Simulation summary

| Crystal | Symmetry | System | Theory | Remark | Highest phonon wavenumber at q = 0 (without LO–TO splitting) [cm-1] | measured |
|---|---|---|---|---|---|---|
| InAlAsSb | R3m | - | PBE+D3(BJ) | without LO-TO splitting | 353 | - |
| Lu3Si2F | P-4m2 | - | PET-MAD-S 1.6 (machine-learned potential) | doubtful: it relaxed to a cell whose proportions differ from the given one's by over 8%; without LO-TO splitting | 360 | - |
| Cd2SSe | R3m | - | PBEsol | without LO-TO splitting | 263 | - |
| Ge3Si5 | Amm2 | - | GFN1-xTB (tight binding) | without LO-TO splitting | 435 | - |
| boron sulfide (B2S3) | R-3c | - | r²SCAN+rVV10 | without LO-TO splitting | 875 | - |
| Co3Pd | R-3m | - | PET-OMat-S (machine-learned potential) | without LO-TO splitting | 259 | - |
| PbHg3Se2Te2 | R3m | - | PET-OMat-S (machine-learned potential) | without LO-TO splitting | 122 | - |
| Cu2BrI | Pmc2_1 | - | PBE | without LO-TO splitting | 151 | - |
| NiCuAl4 | P4/mmm | - | MACE-MPA-0 (machine-learned potential) | without LO-TO splitting | 361 | - |
| niobium phosphide (NbP) | I4_1md | +1% biaxial strain in the (001) plane | revPBE | without LO-TO splitting | 377 | unstrained NbP (I41md): highest zone-centre phonon = 391 cm⁻¹ (single crystal, Raman at room temperature) |
| PbSnSSe | P4/mmm | +2% uniaxial strain along [110] | LDA | without LO-TO splitting | 119 | - |
| YInSi2O7 | C2 | - | PBE | without LO-TO splitting | 1050 | - |
| Sn3STe2 | P-3m1 | +2% uniaxial strain along [0001], other dimensions held | PBEsol | without LO-TO splitting | 174 | - |
| NaCs3BrICl2 | P4/mmm | - | PET-OMat-S (machine-learned potential) | without LO-TO splitting | 114 | - |
| hexagonal close-packed tin | - | at 3 GPa | SevenNet-0 (machine-learned potential) | without LO-TO splitting | 78 | Sn (β-Sn, I41/amd): highest zone-centre phonon = 126.6 cm⁻¹ (Γ5 mode, zero-pressure value of fit to pressure data, Raman spectroscopy) |
| Ba2CuS3 | P-6 | - | SevenNet-0 (machine-learned potential) | without LO-TO splitting | 327 | - |